[vdW-DF-C09] HfTiGe2 (space group Cmmm), +1.5% uniaxial strain along [010]: volume = 17 A^3/atom
[DFT-PBEsol] TiNiSi2 (space group P4/mmm), +1% uniaxial deformation along [001]: unit-cell parameter a = 3.762 Å, c lattice constant = 3.529 Å, density = 5.410 g/cm3, avg. NN distance rNN = 2.579 Å, shortest Ti–neighbor distance in the first coordination shell = 2.579 Å, longest Ti bond length in the first coordination shell = 2.660 Å
[DFT-PBEsol] cattierite (CoS2): volume = 13 A^3/atom [experiment: volume = 14.16 Å³/atom (295 K, diffraction)]
[DFT (LDA)] In2B2N3P (space group Pmm2), under 2 GPa (remark: doubtful): orientationally averaged effective hole mass (harmonic average) = 0.412 m₀
[DFT-PBEsol] rutile GeO2, (001) biaxial strain, ε = -0.8%: calculated energy band gap = 2.1 eV [experiment: unstrained GeO2 (rutile, P42/mnm): band gap = 4.68 eV]
[r²SCAN+D3(BJ)] HfSnS4 (space group P3m1), [1-100]–[11-20] shear strain: +1.5%: avg. NN distance rNN = 2.542 Å, shortest S–neighbor distance in the first coordination shell = 2.531 Å, longest S bond length in the first coordination shell = 2.573 Å
[RPBE] SnWO5 (space group Pm) (remark: doubtful: it includes the strain energy of another functional's geometry): ΔHf = -1.6 eV per atom
[DFT-PBE] Al4Ga3As7 (space group R3m), R3m order with 29% unlike pairs: density = 4.224 g/cm3, avg. NN distance rNN = 2.483 Å, unit-cell parameter a = 4.059 Å, c lattice constant = 69.56 Å
[B3LYP] LuScSi2O7 (space group C2), (010) plane strained biaxially by +1.6%, remaining dimensions unchanged: calculated energy band gap = 6.8 eV
[DFT-PBEsol] CaNi2Si2 (space group I4/mmm): density of states within about 0.2 eV of the Fermi energy = 0.578 states/eV per atom, directionally averaged bare plasma frequency = 5.458 eV, ωp (basal plane) = 5.453 eV, ħω_p,c = 5.467 eV, product of resistivity and electron mean free path, averaged over directions = 9.340 10⁻¹⁶ Ω m², ρ0λ within the basal plane = 8.724 10⁻¹⁶ Ω m²
[revPBE] Li2CuW2O8 (space group P-1), -3% uniaxial deformation along [100] (remark: doubtful): orientationally averaged effective hole mass (harmonic average) = 1.364 m₀
[PBE+D3(BJ)] h-MgO (space group P63/mmc): energy difference ΔE vs. the rock salt (B1) structure = 101.4 meV per atom